First-principles data

PET-OMAD-S (machine-learned potential) gives Bi2O2Se3Sr2 (C2/m) (at 6 GPa) a volume of 21.5 Å³ per atom. When Bi2O2Se3Sr2 (P21/c) at ambient pressure is measured, the volume is 24.33 Å³/atom (295 K, diffraction).
rev-vdW-DF2 gives SSe5Sn3 (Cm) a volume of 25.8 Å³ per atom.